Simulation summary

ordered Si0.5Ge0.5 (Imm2), under biaxial strain of -2% in the (001) plane by GFN1-xTB (tight binding) (remark: without LO-TO splitting) -> highest phonon wavenumber at q = 0 (without LO–TO splitting) 456 cm^-1; vs experiment: Si0.5Ge0.5 (diamond-type random alloy, Fd-3m): highest zone-centre phonon 490 cm⁻¹ (film, 300 K, Raman scattering)
ordered MgSn0.5Si0.5O3 (R3), (0001)-plane biaxial strain: +3%, cell clamped out of plane by PBE (remark: without LO-TO splitting) -> highest phonon wavenumber at q = 0 (without LO–TO splitting) 631 cm^-1
ordered PdCuIn0.5Ga0.5 (P-6m2) by MACE-MPA-0 (machine-learned potential) (remark: without LO-TO splitting) -> highest phonon wavenumber at q = 0 (without LO–TO splitting) 235 cm^-1
ordered Cd0.75Zn0.25Se (Pm), under 2 GPa pressure by Stillinger-Weber (force field) (remark: without LO-TO splitting) -> highest phonon wavenumber at q = 0 (without LO–TO splitting) 314 cm^-1
HgCdSe2 (P3m1) by Stillinger-Weber (force field) (remark: without LO-TO splitting) -> highest phonon wavenumber at q = 0 (without LO–TO splitting) 249 cm^-1
defect chalcopyrite Ga2HgS4 (I-4), under biaxial strain of +0.5% in the (001) plane by PBEsol (remark: without LO-TO splitting) -> highest phonon wavenumber at q = 0 (without LO–TO splitting) 357 cm^-1
Sn3Ag7Au2 (Amm2) by PET-OMAD-S (machine-learned potential) (remark: without LO-TO splitting) -> highest phonon wavenumber at q = 0 (without LO–TO splitting) 162 cm^-1
Li2Au (I4/mcm) by LDA (remark: without LO-TO splitting) -> highest phonon wavenumber at q = 0 (without LO–TO splitting) 379 cm^-1
rock-salt LaAs (Fm-3m), (001)-plane biaxial strain: -3.6%, cell clamped out of plane by CHGNet 0.3.0 (machine-learned potential) (remark: without LO-TO splitting) -> highest phonon wavenumber at q = 0 (without LO–TO splitting) 108 cm^-1
ScGa2AlO6 (R3) by SevenNet-0 (machine-learned potential) (remark: without LO-TO splitting) -> highest phonon wavenumber at q = 0 (without LO–TO splitting) 653 cm^-1
ZrS2, ultrathin sheet, uniaxial strain of +4.8% in the sheet plane, transverse to the shortest primitive vector, no Poisson relaxation by PBEsol (remark: without LO-TO splitting) -> highest phonon wavenumber at q = 0 (without LO–TO splitting) 325 cm^-1
B2 CoAl (Pm-3m), +1% biaxial strain in the (110) plane, other dimensions held by r2SCAN (remark: without LO-TO splitting) -> highest phonon wavenumber at q = 0 (without LO–TO splitting) 343 cm^-1
ordered Lu2CTe0.5Se0.5 (R3m) by PET-OMAD-S (machine-learned potential) (remark: without LO-TO splitting) -> highest phonon wavenumber at q = 0 (without LO–TO splitting) 566 cm^-1
coesite (SiO2) by Vashishta (force field) (remark: without LO-TO splitting) -> highest phonon wavenumber at q = 0 (without LO–TO splitting) 564 cm^-1; vs experiment: SiO2 (P42/mnm): highest zone-centre phonon 966.2 cm⁻¹ (Raman)
MoS2, sheet, +4.5% biaxial strain in its plane by non-SCC DFTB+LJ (tight binding) (remark: without LO-TO splitting) -> highest phonon wavenumber at q = 0 (without LO–TO splitting) 680 cm^-1
Hf3Ge3N8 (C2) by PET-MAD-S 1.6 (machine-learned potential) (remark: without LO-TO splitting) -> highest phonon wavenumber at q = 0 (without LO–TO splitting) 862 cm^-1
CdI2, ultrathin sheet, -1.5% in-plane biaxial strain by PBEsol (remark: without LO-TO splitting) -> highest phonon wavenumber at q = 0 (without LO–TO splitting) 152 cm^-1
tetragonal HfO2 by LDA (remark: without LO-TO splitting) -> highest phonon wavenumber at q = 0 (without LO–TO splitting) 683 cm^-1; vs experiment: HfO2 (P21/c): highest zone-centre phonon 773 cm⁻¹ (Raman scattering)
alpha-SnO (P4/nmm), under biaxial strain of +1.6% in the (001) plane by revPBE+D3(BJ) (remark: without LO-TO splitting) -> highest phonon wavenumber at q = 0 (without LO–TO splitting) 506 cm^-1
Na6CSe (P-6m2) by PET-MAD-S 1.6 (machine-learned potential) (remark: without LO-TO splitting) -> highest phonon wavenumber at q = 0 (without LO–TO splitting) 321 cm^-1
ordered W0.5Mo0.5SSe (P-6m2), (0001)-plane biaxial strain: -4.5%, cell clamped out of plane by PBE+D3(BJ) (remark: without LO-TO splitting) -> highest phonon wavenumber at q = 0 (without LO–TO splitting) 446 cm^-1
K2NiF4-type ZrBa2S4, under biaxial strain of +0.5% in the (001) plane by PBEsol (remark: without LO-TO splitting) -> highest phonon wavenumber at q = 0 (without LO–TO splitting) 356 cm^-1
Pb2CdSeTe2 (P3m1) by PET-MAD-S 1.6 (machine-learned potential) (remark: without LO-TO splitting) -> highest phonon wavenumber at q = 0 (without LO–TO splitting) 146 cm^-1
GeSe, ultrathin sheet, -1.5% in-plane biaxial strain by PBEsol (remark: without LO-TO splitting) -> highest phonon wavenumber at q = 0 (without LO–TO splitting) 233 cm^-1